DFT results

Al3PAs2 (P3m1, trigonal)
functional: r2SCANh
theoretical E_gap: 2.2 eV

zinc blende ZnS, biaxially strained by -1% in the (111) plane
functional: DFT-PBE
theoretical E_gap: 2.0 eV
experiment: unstrained ZnS (cubic, F-43m): band gap = 3.8 eV (single crystal)

InCdGaO4 (R3m, rhombohedral), pressure: 7.5 GPa
functional: DFT-r2SCAN
remark: without LO-TO splitting
ω_max(Γ): 662 cm-1

MoHfNa2O6 (R3, rhombohedral)
functional: LAK
theoretical lowest direct bandgap: 2.325 eV

AlGaP2 (P3m1, trigonal), [11-20] axis strained uniaxially by -1.5%
functional: PET-OMat-S (machine-learned potential)
energy relative to the unstrained structure: 1.895 meV per atom
uniaxial normal stress (compression negative): -1.963 GPa

Hf2BaCaO6 (Amm2, orthorhombic)
functional: SevenNet-l3i5 (machine-learned potential)
E_form: -3.3 eV/atom

TiZrGe2 (Pmma, orthorhombic), +2% (001) biaxial strain, out-of-plane dimension fixed
functional: DFT-PBE
theoretical E_gap: 0.0 eV

HfSiO4 (I41/amd), +2.25% shear strain between [100] and [001]
functional: PET-OMat-S (machine-learned potential)
remark: without LO-TO splitting
ω_max(Γ): 992 cm-1
experiment: unstrained HfSiO4 (I41/amd): highest zone-centre phonon = 1022 cm⁻¹ (powder, Raman spectroscopy)

Nb5ZrN6 (R32, rhombohedral), biaxially strained by +4.5% in the (10-10) plane
functional: DFT-r2SCAN
theoretical E_gap: 0.0 eV

rock-salt HfN (Fm-3m)
functional: DFT-PBEsol
volume per atom: 11 Å³/atom
experiment: volume = 11.53 Å³/atom (diffraction)

Sc3Y2N5 (C2/m, monoclinic), [100] axis strained uniaxially by +3%
functional: DFT-PBE
theoretical E_gap: 0.0 eV

GaBP2 (Ima2)
functional: DFT-PBEsol
me*: 0.34 mₑ

6H-silicon carbide (P63mc, hexagonal)
functional: GFN1-xTB (tight binding)
relative energy vs. the R3m polymorph: -0.85 meV per atom

ZrCu (Pm-3m, cubic), [110] axis strained uniaxially by +0.5%
functional: DFT-r2SCAN
DOS near EF (about ±0.2 eV): 1.387 states/eV per atom
mean carrier speed at the Fermi energy: 2.912 10⁵ m/s
energy relative to the unstrained structure: 0.159 meV per atom
uniaxial normal stress (compression negative): 0.291 GPa

HfZrO4 (P-4m2), -3% biaxial strain in the (001) plane, other dimensions held
functional: GW (G0W0 from PBE)
theoretical lowest direct bandgap: 6.118 eV

Ta3CN2 (Amm2, orthorhombic), under uniaxial strain of +2.4% in the [100] direction, other dimensions fixed
functional: DFT-PBEsol
theoretical E_gap: 0.0 eV

PdNaSi2 (Cmcm, orthorhombic)
functional: PET-OMat-S (machine-learned potential)
E_form: -0.2 eV/atom

CuNi6O8 (Fm-3m, cubic)
functional: PBE+U
highest spin moment of any atom: 1.750 Bohr magnetons

Pb2SSe (R-3m), +1.5% biaxial strain in the (0001) plane, other dimensions held
functional: DFT-PBEsol
⟨dNN⟩: 3.012 angstrom
shortest bond length from S to its first coordination sphere: 2.992 angstrom
maximum distance from S to its first-shell neighbors: 2.992 angstrom

Cu2NF (P-4m2, tetragonal), pressure: 10 GPa
functional: r2SCAN+rVV10
DOS near EF (about ±0.2 eV): 0.293 states/eV per atom
mean carrier speed at the Fermi energy: 3.770 10⁵ m/s

SrCaRu2O6 (Imm2)
functional: DFT-PBEsol
E_form: -1.9 eV/atom

TaSiC2 (Pm, monoclinic)
functional: DFT-PBE
volume per atom: 12 Å³/atom

Hf3CN2 (Immm, orthorhombic)
functional: DFT-PBEsol
volume per atom: 12 Å³/atom

WMnSrBaO6 (F-43m, cubic), pressure: 16 GPa
functional: SevenNet-0 (machine-learned potential)
volume per atom: 13 Å³/atom